| crystal | symmetry | case | measured | theory | remark | highest-frequency Γ mode without LO–TO splitting [1/cm] |
|---|---|---|---|---|---|---|
| tetragonal Au₂LaSn₂ | I4/mmm | - | - | HSE06 | without LO-TO splitting | 197 |
| tetragonal CaFH₂Rb | P4/mmm | ε_[100] = +0.8%, uniaxial | - | PBEsol | without LO-TO splitting | 1138 |
| monoclinic BeHgS₂Se₂Zn₂ | P2 | sheared by +3% between the [001] and [010] axes | - | PBEsol | without LO-TO splitting | 481 |
| tetragonal ordered Cs₀.₅Li₀.₅I | P4/nmm | ε_[001] = +3%, uniaxial | - | GAM | without LO-TO splitting | 303 |
| rhombohedral F₆HgSi | R3̄ | - | - | PBEsol | without LO-TO splitting | 673 |
| tetragonal BaNi₂P₂ | I4/mmm | (001) plane strained biaxially by +2.4% | - | CHGNet 0.3.0 (machine-learned potential) | without LO-TO splitting | 254 |
| 8H-CSi | P6₃mc | P = 5 GPa | CSi (3-layer polytype, F-43m) at ambient pressure: highest zone-centre phonon 795 cm⁻¹ (Raman) | r2SCAN | without LO-TO splitting | 985 |
| TiTa2Nb3 | P4/mmm | -1.5% uniaxial strain along [110] | - | CHGNet 0.3.0 (machine-learned potential) | without LO-TO splitting | 142 |
| rhombohedral Al₂In₃N₃P₂ | R3m | keeping the Ga₃Al₂N₃P₂ lattice | - | r2SCAN | without LO-TO splitting | 856 |
| Bi2Ti4O11 | C2/m | +1% uniaxial strain along [010], other dimensions held | - | PBEsol | without LO-TO splitting | 874 |
| tetragonal BaGa₃In | I4mm | - | - | r2SCAN | without LO-TO splitting | 168 |
| thortveitite-type Ge₂O₇Sc₂ | - | - | - | r2SCAN+D3(BJ) | without LO-TO splitting | 1039 |
| O1-NiO₂ | P3̄m1 | - | - | LDA | without LO-TO splitting | 664 |
| tetragonal AgCuSe₄SiZn | I4̄ | - | - | PBEsol | without LO-TO splitting | 375 |
| tetragonal ordered Sn₀.₃Si₀.₇ | I4̄m2 | (001) plane strained biaxially by -1.5% | - | SevenNet-0 (machine-learned potential) | doubtful: it relaxed to a cell whose proportions differ from the given one's by over 8%; without LO-TO splitting | 435 |
| tetragonal BiHfZn | P4/nmm | - | - | r2SCAN | without LO-TO splitting | 175 |
| orthorhombic AlGa₅P₆ | C222 | - | - | PBEsol | without LO-TO splitting | 441 |
| tetragonal AlMoNi₆ | P4/mmm | - | - | EAM (force field) | without LO-TO splitting | 331 |
| MgZn2S2Se | P3m1 | - | - | PBEsol | without LO-TO splitting | 357 |
| cubic CdPd₇ | Fm3̄m | ε_[110] = +2.4%, uniaxial | - | r2SCAN | without LO-TO splitting | 218 |
| monoclinic AsCoO₄ | C2/m | (100) plane strained biaxially by +2.4% | - | HSE06+D3(BJ) | without LO-TO splitting | 700 |
| BaB2GeO6 | R-3 | +1.5% uniaxial strain along [0001], other dimensions held | - | r2SCAN | without LO-TO splitting | 1231 |
| RuGe | P6/mmm | - | - | HSE06 | without LO-TO splitting | 310 |
| orthorhombic CaO₅Ti₂ | Pmmn | - | - | r2SCAN | without LO-TO splitting | 883 |